First-principles data

## B-type Sc2O3 (C2/m)
DSH results
computed widest gap in the density of states around E<sub>F</sub>: 6.476 eV
computed energy separation between the highest filled and lowest empty states: 6.476 eV
lab value: Sc2O3 (Ia-3): band gap = 6.0 eV (approximate)

## MgZn<sub>2</sub>Se<sub>2</sub>Te (Imm2), Ag on the Mg site, 1 out of 5
DD-RSH-CAM results
computed widest gap in the density of states around E<sub>F</sub>: 1.279 eV
computed energy separation between the highest filled and lowest empty states: 0.928 eV
net spin magnetisation per cell: 1 μB
maximum site-projected spin moment: 0.232 μB

## Na2PdH4 (I4/mmm), neutral Pd vacancy, 28-atom cell
MS1 results
computed widest gap in the density of states around E<sub>F</sub>: 2.205 eV
computed energy separation between the highest filled and lowest empty states: 2.205 eV

## SrCa4S5 (C2/m), neutral Ca vacancy (site 2 of 2), 30-atom cell
HSE12 results
computed widest gap in the density of states around E<sub>F</sub>: 3.312 eV
maximum site-projected spin moment: 0.206 μB

## Li4SSe (P4/mmm)
r2SCAN results
computed widest gap in the density of states around E<sub>F</sub>: 3.461 eV
computed energy separation between the highest filled and lowest empty states: 3.461 eV

## Bi<sub>2</sub>MnNiO<sub>6</sub> (bismuth manganese nickel oxide) (P2<sub>1</sub>/c), Sn on the Bi site, 1 out of 8
HSE06 results
computed widest gap in the density of states around E<sub>F</sub>: 2.008 eV
computed energy separation between the highest filled and lowest empty states: 2.008 eV
net spin magnetisation per cell: 21 μB
maximum site-projected spin moment: 3.494 μB

## Zr<sub>3</sub>GeO<sub>8</sub> (I-42m)
HSE06 results
computed widest gap in the density of states around E<sub>F</sub>: 5.745 eV
computed energy separation between the highest filled and lowest empty states: 5.745 eV

## MgMnSe<sub>2</sub>O<sub>8</sub> (I-4m2), neutral O vacancy (site 2 of 2), calculated in a cell of 36 atoms
HSE06 results
computed widest gap in the density of states around E<sub>F</sub>: 3.503 eV
computed energy separation between the highest filled and lowest empty states: 3.503 eV
net spin magnetisation per cell: 15 μB
maximum site-projected spin moment: 4.623 μB

## GaAlSSe<sub>2</sub> (Cc), neutral Se vacancy (next to 2 Al and 1 Ga), calculated in a cell of 30 atoms
r2SCAN+D3(BJ) results
computed widest gap in the density of states around E<sub>F</sub>: 2.358 eV
computed energy separation between the highest filled and lowest empty states: 2.358 eV

## In<sub>2</sub>Al<sub>5</sub>As<sub>7</sub> (indium aluminum arsenide) (Cm), Zn on the Al site (site 2 of 5), 1 out of 15
HSE06 results
computed widest gap in the density of states around E<sub>F</sub>: 1.877 eV
computed energy separation between the highest filled and lowest empty states: 0.000 eV

## germanium monoxide, S on the O site in a sheet, 1 out of 16
LDA results
computed widest gap in the density of states around E<sub>F</sub>: 2.551 eV
computed energy separation between the highest filled and lowest empty states: 2.551 eV

## B<sub>3</sub>P<sub>2</sub>Sb (P3m1), neutral B antisite on the P site (site 4 of 4), calculated in a cell of 48 atoms
HISS results
remark: doubtful: the moment doesn't fit the electron count, so bands are partly filled on this k-mesh
computed widest gap in the density of states around E<sub>F</sub>: 0.881 eV
computed energy separation between the highest filled and lowest empty states: 0.000 eV
net spin magnetisation per cell: 1 μB
maximum site-projected spin moment: 0.230 μB

## Be<sub>2</sub>H<sub>3</sub>BO<sub>5</sub> (P1), neutral Be vacancy (site 1 of 2), calculated in a cell of 33 atoms
PBE0-1/3 results
computed widest gap in the density of states around E<sub>F</sub>: 5.072 eV
computed energy separation between the highest filled and lowest empty states: 1.461 eV
net spin magnetisation per cell: 2 μB
maximum site-projected spin moment: 0.476 μB

## InAl<sub>5</sub>PAs<sub>5</sub> (P3m1), Cd on the In site, 1 out of 4
r2SCAN results
remark: doubtful: the moment doesn't fit the electron count, so bands are partly filled on this k-mesh
computed widest gap in the density of states around E<sub>F</sub>: 1.160 eV
computed energy separation between the highest filled and lowest empty states: 0.000 eV

## beryllium telluride (R-3m), Se on the Te site, 1 out of 26
HSE06+D3(BJ) results
computed widest gap in the density of states around E<sub>F</sub>: 2.542 eV
computed energy separation between the highest filled and lowest empty states: 2.542 eV
lab value: undoped BeTe (zinc blende, F-43m): band gap = 2.8 eV (300 K, indirect, optical reflection)

## Cs<sub>2</sub>SiH<sub>6</sub> (Fm-3m), neutral interstitial H, calculated in a cell of 36 atoms
HSE06 results
computed widest gap in the density of states around E<sub>F</sub>: 2.407 eV
computed energy separation between the highest filled and lowest empty states: 0.752 eV
net spin magnetisation per cell: 1 μB
maximum site-projected spin moment: 0.101 μB

## ScAlN<sub>2</sub> (scandium aluminum nitride) (P2/m), neutral H interstitial, calculated in a cell of 24 atoms
r2SCAN+D3(BJ)-ATM results
computed widest gap in the density of states around E<sub>F</sub>: 1.246 eV
computed energy separation between the highest filled and lowest empty states: 0.000 eV

## In<sub>4</sub>Se<sub>3</sub>S, Cl on the Se site (site 3 of 3) in a sheet, 1 out of 12
r2SCAN results
computed widest gap in the density of states around E<sub>F</sub>: 1.841 eV
computed energy separation between the highest filled and lowest empty states: 0.000 eV

## Ba2LaRuO6 (R-3), Se substituting for O, 1 in 18
HSE06 results
remark: not the ground state
computed widest gap in the density of states around E<sub>F</sub>: 1.463 eV
computed energy separation between the highest filled and lowest empty states: 1.463 eV
net spin magnetisation per cell: 9 μB
maximum site-projected spin moment: 1.868 μB

## GaAlAs<sub>2</sub> (gallium aluminum arsenide) (P3m1)
mBEEF results
computed widest gap in the density of states around E<sub>F</sub>: 1.297 eV
computed energy separation between the highest filled and lowest empty states: 1.297 eV

## anatase TiO2 (I41/amd), H substituting for O, 5% H
TM results
computed widest gap in the density of states around E<sub>F</sub>: 2.444 eV
computed energy separation between the highest filled and lowest empty states: 0.000 eV
lab value: undoped TiO2 (anatase, I41/amd): band gap = 3.2 eV

## LiZnCl3, neutral Li vacancy in a sheet, 40-atom cell
HSE06 results
computed widest gap in the density of states around E<sub>F</sub>: 5.823 eV
computed energy separation between the highest filled and lowest empty states: 0.046 eV
net spin magnetisation per cell: 1 μB
maximum site-projected spin moment: 0.274 μB

## ZrP<sub>2</sub>S<sub>6</sub> (P4<sub>2</sub>/m), Pb on the P site, 1 out of 8
PBE0 results
remark: doubtful
computed widest gap in the density of states around E<sub>F</sub>: 2.105 eV

## strontium dialuminate (C2/c), Se on the Al site (site 1 of 2), 1 out of 8
HSE06 results
computed widest gap in the density of states around E<sub>F</sub>: 2.013 eV
computed energy separation between the highest filled and lowest empty states: 2.013 eV
net spin magnetisation per cell: 1 μB
lab value: SrAl4O7 (C2/c): optical gap = 5.11 eV (powder, doped with 15% Dy3+, combustion synthesis, UV absorption)

## ZrReS4, neutral Re vacancy in a sheet, 36-atom cell
HSE06 results
computed widest gap in the density of states around E<sub>F</sub>: 0.282 eV
computed energy separation between the highest filled and lowest empty states: 0.000 eV

## PdO<sub>2</sub>F<sub>2</sub> (P-1), neutral O vacancy (site 1 of 2), calculated in a cell of 30 atoms
B3LYP results
computed widest gap in the density of states around E<sub>F</sub>: 2.565 eV
computed energy separation between the highest filled and lowest empty states: 2.565 eV

## MgCr2O4 (Cmcm), neutral O vacancy (next to 3 Cr and 2 Mg), 42-atom cell
HSE06 results
remark: not the ground state
computed widest gap in the density of states around E<sub>F</sub>: 1.742 eV
computed energy separation between the highest filled and lowest empty states: 1.742 eV
net spin magnetisation per cell: 36 μB
maximum site-projected spin moment: 2.597 μB
lab value: MgCr2O4 (Fd-3m): band gap = 3.47 eV (nanostructure, UV-vis absorbance)

## M-type lutetium tantalate, P on the O site (3-fold site), 1 out of 16
PBEsol results
remark: doubtful
computed widest gap in the density of states around E<sub>F</sub>: 1.363 eV

## Sc<sub>16</sub>S<sub>8</sub>AsSe<sub>15</sub> (C2)
r2SCAN results
computed widest gap in the density of states around E<sub>F</sub>: 0.481 eV
computed energy separation between the highest filled and lowest empty states: 0.000 eV

## gallium tantalate (I4<sub>1</sub>md), Hf on the Ta site, 1 out of 8
HSE06 results
computed widest gap in the density of states around E<sub>F</sub>: 3.913 eV
computed energy separation between the highest filled and lowest empty states: 0.000 eV
lab value: undoped GaTaO4 (P2/c): band gap = 4.61 eV (powder, diffuse reflectance)

## InCrBF<sub>6</sub> (P1), O on the F site (site 4 of 6), with 4.17% oxygen
LDA results
computed widest gap in the density of states around E<sub>F</sub>: 0.623 eV
computed energy separation between the highest filled and lowest empty states: 0.083 eV

## InGa<sub>3</sub>AlSb<sub>5</sub> (indium gallium aluminum antimonide) (P1), neutral Al antisite on the Ga site (site 1 of 3), calculated in a cell of 30 atoms
B1WC results
computed widest gap in the density of states around E<sub>F</sub>: 1.043 eV
computed energy separation between the highest filled and lowest empty states: 1.043 eV